Task: estimate the PBEsol result for Al (space group I4/mmm).
Answer: cell volume per atom 16.7 A^3/atom
Experimentally, Al (Fm-3m) has a volume of 16.41 Å³/atom (diffraction).

Q: What does HSE06 give for wurtz-stannite CdCu2SiSe4?
A: The cell volume per atom is 22.8 A^3/atom.

Task: estimate the PET-OMAD-S (machine-learned potential) result for Bi3GaIn2 (space group Cm).
Answer: cell volume per atom 27.9 A^3/atom

Task: estimate the SevenNet-0 (machine-learned potential) result for HgCaSrF6 (space group Imm2).
Answer: cell volume per atom 15.3 A^3/atom

Task: estimate the PBEsol result for InSc5N6 (space group P2/m).
Answer: cell volume per atom 11.4 A^3/atom

Q: What does vdW-DF3-opt1 give for Co4CuFeSc2C2 (space group I4/mmm) (at a pressure of 8 GPa)?
A: The cell volume per atom is 10.6 A^3/atom.

Task: estimate the vdW-DF2 result for D019 Al3La.
Answer: cell volume per atom 23.7 A^3/atom

Task: estimate the PBEsol+D3(BJ) result for ordered AlP0.5Sb0.5 (space group Pmc21).
Answer: cell volume per atom 23.8 A^3/atom

Task: estimate the r2SCAN result for AgCuAl2Te4 (space group I-42m).
Answer: cell volume per atom 29.0 A^3/atom

Q: What does PBEsol give for Hf2ZrGa3Al6 (space group Fmmm) (at 6 GPa)?
A: The cell volume per atom is 16.2 A^3/atom.

Task: estimate the HSE06 result for AuRb2F5 (space group P4/mmm).
Answer: cell volume per atom 21.6 A^3/atom

Task: estimate the AM05 result for SnIn (space group P4/mmm).
Answer: cell volume per atom 26.4 A^3/atom

Q: What does SOGGA give for ordered Ca3Mg0.5Cd1.5Ga (space group I4mm)?
A: The cell volume per atom is 26.0 A^3/atom.

Q: What does HISS give for PtTe (space group R3m)?
A: The cell volume per atom is 22.0 A^3/atom.
In experiments on PtTe (P63/mmc), the volume is 19.93 Å³/atom (diffraction).

Q: What does r2SCAN give for NiPtAgW (space group I-4m2)?
A: The cell volume per atom is 14.4 A^3/atom.

Q: What does LDA give for ZrMg2O4 (space group Pbam)?
A: The cell volume per atom is 11.2 A^3/atom.

Q: What does SevenNet-0 (machine-learned potential) give for IrSr2O3 (space group Immm)?
A: The cell volume per atom is 15.6 A^3/atom.

Task: estimate the rigid-ion Morse (force field) result for rutile SnO2 ((100) in-plane biaxial strain of +1.5%).
Answer: cell volume per atom 12.1 A^3/atom
In experiments on unstrained SnO2 (P42/mnm), the volume is 11.91 Å³/atom (diffraction).

Task: estimate the PBEsol result for SnRhTa (space group F-43m) ((001) in-plane biaxial strain of +3%).
Answer: cell volume per atom 19.7 A^3/atom

Q: What does PBEsol give for HfMgF6 (space group Fm-3m)?
A: The cell volume per atom is 15.8 A^3/atom.

Q: What does SevenNet-0 (machine-learned potential) give for YSm3O4Br4 (space group I4mm) (remark: doubtful: it relaxed to a cell whose proportions differ from the given one's by over 8%)?
A: The cell volume per atom is 24.0 A^3/atom.

Task: estimate the HSE06 result for Ni5Ir (space group Cmmm) ((010) in-plane biaxial strain of -2.25%) (remark: doubtful: the cell isn't fully relaxed).
Answer: cell volume per atom 11.6 A^3/atom

Task: estimate the PET-OMat-S (machine-learned potential) result for ordered Al0.25Ga0.75Y (space group P4/mmm).
Answer: cell volume per atom 23.0 A^3/atom

Task: estimate the PBEsol result for WNbVC3 (space group I4mm).
Answer: cell volume per atom 10.1 A^3/atom

Task: estimate the HSE06 result for CuInS2 (space group P3m1).
Answer: cell volume per atom 19.5 A^3/atom
Measurements on CuInS2 (I-42d) find a volume of 21.20 Å³/atom (diffraction).

Task: estimate the HSE06 result for SnZn2Hf2 (space group Cmmm).
Answer: cell volume per atom 18.6 A^3/atom

Task: estimate the r2SCAN result for AuKI2 (space group P63/mmc).
Answer: cell volume per atom 54.8 A^3/atom

Task: estimate the PBEsol result for Al2Ag4YGd5 (space group I4/mmm).
Answer: cell volume per atom 23.3 A^3/atom

Q: What does r2SCAN give for IrAgCs2Cl6 (space group Fm-3m)?
A: The cell volume per atom is 26.6 A^3/atom.

Task: estimate the PET-MAD-S 1.6 (machine-learned potential) result for Zr2HfScN (space group P4/mmm).
Answer: cell volume per atom 18.8 A^3/atom

Q: What does PBEsol give for Bi3In4N (space group P-43m)?
A: The cell volume per atom is 30.9 A^3/atom.

Q: What does r2SCAN give for ordered Cs0.5Rb2.5AuBr2 (space group C2/m)?
A: The cell volume per atom is 42.9 A^3/atom.